| Crystal | Space group | Functional | Volume [Å³ per atom] | expt. |
|---|---|---|---|---|
| C5H5AgN2O4 | C2/c | r2SCAN+rVV10 | 9.9 | volume 10.71 Å³/atom (296 K, diffraction) |
| ordered Ge0.5Si0.5As0.5P0.5 | P3m1 | r2SCAN+rVV10 | 22.4 | - |